First-principles data

When MgZn2O3 (space group Cm) is calculated with LDA, the hole effective mass (harmonic mean over directions) is 0.689 mₑ.

When tetragonal barium titanate (space group P4mm) (under uniaxial strain of -1% in the [100] direction) is calculated with SevenNet-l3i5 (machine-learned potential) (remark: without LO-TO splitting), the top zone-centre optical mode is 570 cm-1. When unstrained BaTiO3 (tetragonal perovskite, P4mm) is measured, the highest zone-centre phonon is 520 cm⁻¹ (powder, 300 K, Raman spectroscopy).

When MoNiSi (space group F-43m) is calculated with r2SCAN, the DOS within ~0.2 eV of EF is 0.417 states/eV per atom, the mean carrier speed at the Fermi energy is 1.740 10⁵ m/s, the spin polarisation in the vicinity of the Fermi level is 37.24 % and the maximum spin magnetic moment on a single atom is 1.347 Bohr magnetons.

We ran r2SCAN on WMoS2Se2 (space group Pm) and found that its calculated direct band gap is 1.312 eV. Experiment gives WMoS2Se2 (alloy, P63/mmc) an optical gap of 1.74 eV (nanostructure, UV-Vis absorbance).

When CdHgZn2S4 (space group Cm) is calculated with PET-MAD-S 1.6 (machine-learned potential), the Voigt–Reuss–Hill shear modulus is 20.75 GPa, the VRH Young's modulus is 56.13 GPa, the Voigt-Reuss-Hill Poisson ratio ν_VRH is 0.353, the longitudinal wave speed cL in a polycrystal is 4.158 km/s, the isotropic aggregate VS is 1.984 km/s and the elastic-constant Debye temperature TD is 235.2 K.

We ran RPBE on KLaIrO4 (space group I4mm) and found that its DOS within ~0.2 eV of EF is 0.528 states/eV per atom.

When Pb2HfRuO6 (space group I4/m) (biaxial ε∥ = -2.4%, (110) plane) is calculated with PBE, the magnetic moment per atom is 0.20 μ_B/atom.

We ran PBE on Hf3TiN4 (space group Cmmm) (+1% biaxial strain in the (100) plane) and found that its V/N is 11.4 Å³/atom.

We ran PBE+D3(BJ) on CuSnO2 (space group P4mm) and found that its heat of formation is -0.79 eV/atom.

When LiAlS2 (lithium aluminum disulfide) (space group R-3m) is calculated with LDA, the CBM effective mass is 0.50 mₑ.

We ran r2SCAN on BaCaHfZrO6 (space group Pmmm) (remark: doubtful: it includes the strain energy of another functional's geometry) and found that its heat of formation is -3.59 eV/atom.

We ran PBEsol on SrSnO3 (strontium stannate) (space group Imma) and found that its first-shell Sr bond distance (max.) is 2.590 Å.